Computed values

formula	space group	functional	volume [Å³/atom]	expt.
hexagonal Hf4ZnInC2	P-6m2	PBEsol	17	-
hexagonal K3Bi	P63/mmc	HSE06	46	volume 45.17 Å³/atom (diffraction)
ScIr2Co	C2/m	PBEsol	14	-
triclinic Al4GaN3As2	P1	PBEsol	15	-